(001)-oriented monoclinic PdNiSi2 surface in P21/m, #11, 5.8-Å-thick slab | DFT-PBEsol | work function: 4.62 eV
(110)-oriented tetragonal VNbO4 surface in I41md, #109, 4.7-Å-thick slab | PBE+U (remark: doubtful: it includes the strain energy of another functional's geometry) | surface energy: 0.91 J/m2
trigonal ZnSiN2 in P3m1, #156 | RPBE | hole mass (harmonic mean over directions): 0.623 m_e
TiSiGe in F222 | vdW-DF-cx | density of states within about 0.2 eV of the Fermi level: 0.369 states/eV per atom
(010)-oriented orthorhombic WMoGeSi3 surface in Amm2, #38, 9.1-Å-thick slab | DFT (r2SCAN) | surface energy: 2.19 J/m2
(11-20)-oriented trigonal Mg2ZnO3 surface in P-3m1, #164, 6.0-Å-thick slab | DFT (r2SCAN) | electron affinity: 3.08 eV
trigonal MgAl2SiO6 in P-3m1, #164, neutral magnesium monovacancy, 40-atom supercell | r2SCAN+D4 | net spin moment of the cell: 2 μB | largest spin moment on one atom: 0.295 μB
(110)-oriented tetragonal RuCuAl2 surface in P4/mmm, #123, 8.6-Å-thick slab | PET-OMat-S (machine-learned potential) | surface energy: 1.66 J/m2
(11-20)-oriented hexagonal PbS surface in P63mc, #186, 8.2-Å-thick slab | revPBE | ionization energy: 4.48 eV; vs expt.: PbS (Fm-3m): ionisation energy = 5 eV (photoemission threshold)
(001)-oriented B20 RuGe surface in P213, #198, 12.2-Å-thick slab | DFT-PBE | surface energy: 1.61 J/m2
orthorhombic HfSnGeSiO8 in Imm2, #44 | DFT-PBEsol | mean electronic relative permittivity: 4.440
BaSr3Sn4O12 in P-42m | DFT (r2SCAN) (remark: doubtful: it includes the strain energy of another functional's geometry) | energy of mixing from SrSnO3 and BaSnO3 in the I4/mcm structure: 8.261 meV/atom
rhombohedral MnVO3 in R3c, #161 | DFT-PBEsol | formation energy: -1.91 eV/atom
6H-SiC in P63mc, #186, boron on the carbon site (site 1 of 3), 4.17% B doping | DFT-PBE | lattice constant a: 3.100 Å | lattice constant c: 15.27 Å | mean distance from the doped site to its 4 nearest neighbours: 1.957 Å | change in volume per atom: 0.920 %
(001)-oriented cubic Mn surface in P4132, #213, 7.4-Å-thick slab | DFT (LDA) (remark: doubtful) | surface energy: 3.85 J/m2
1T-HfSe2 in P-3m1 | PBE+D3(BJ) | volume: 24.2 Å³/atom
monoclinic CoNbO4 in C2/m, #12 | DFT-PBEsol | volume: 11.6 Å³/atom; vs expt.: volume = 11.76 Å³/atom (diffraction)
trigonal YSc2In3N6 in P3m1, #156, neutral interstitial nitrogen, 36-atom supercell | DFT-PBEsol | largest shift of a host atom: 0.601 Å
monoclinic MnP2GeSe6 in C2, #5, free-standing 2D crystal, layer count 2 | rev-vdW-DF2 | mean distance to the nearest neighbour: 2.335 Å | height between the outermost atoms: 10.17 Å | mean spacing of the layers: 6.718 Å
(10-10)-oriented InN surface, 15.5-Å-thick slab | hybrid DFT (HSE06) | theoretical smallest direct gap: 0.767 eV; vs expt.: bulk InN (P63mc): band gap = 0.7 eV (300 K, direct)
(100)-oriented monoclinic TiTaAl4 surface in P2/m, #10, 18.1-Å-thick slab | DFT-PBE | density of states within about 0.2 eV of the Fermi level: 0.433 states/eV per atom
cubic NbMoCo4 in F-43m, #216, tantalum on the niobium site, 1 out of 4 | PET-OMat-S (machine-learned potential) | substitution energy: -0.24 eV
orthorhombic WMo2VS8 in Pmm2, #25 | DFT (LDA) | density of states within about 0.4 eV of the Fermi level: 0.242 states/eV per atom
orthorhombic TaTi3Si4 in Pmmm, #47, arsenic on the silicon site (site 2 of 2), 25% As doping | DFT-PBE | density of states within about 0.4 eV of the Fermi level: 0.551 states/eV per atom
(010)-oriented monoclinic BaN2 surface in C2/c, #15, 8.7-Å-thick slab | DFT-PBEsol | work function: 1.86 eV
tetragonal CuHf2Sb3 in P-4m2, #115, neutral antimony monovacancy (8-fold site), 24 atoms per supercell, pure elements as reference | DFT-PBE | formation energy: 3.03 eV
monoclinic Mg2Zn2HF7 in Cm, #8 | DFT-PBE | mean electron effective mass: 1.31 m_e
HfTiO4 in P2/c, (001) surface, 7.7 Å film | DFT-PBEsol | electron affinity: 3.97 eV
rhombohedral Cd2TiSnO6 in R3, #146 | DFT (LDA) | longitudinal speed of sound in a polycrystal: 5.845 km/s | transverse speed of sound in a polycrystal: 2.733 km/s | elastic Debye temperature: 399.4 K
(10-11)-oriented hexagonal NbCo6Ge6 surface in P6/mmm, #191, 7.5-Å-thick slab | DFT-PBE (remark: doubtful: it includes the strain energy of another functional's geometry) | surface energy: 1.69 J/m2
orthorhombic FePCl in Pmn21, #31 | DFT-PBE | lattice constant a: 3.301 Å | lattice constant b: 5.172 Å | lattice constant c: 5.443 Å
(100)-oriented orthorhombic TaNbAsP surface in Imm2, #44, 8.4-Å-thick slab | DFT (r2SCAN) | density of states within about 0.2 eV of the Fermi level: 0.602 states/eV per atom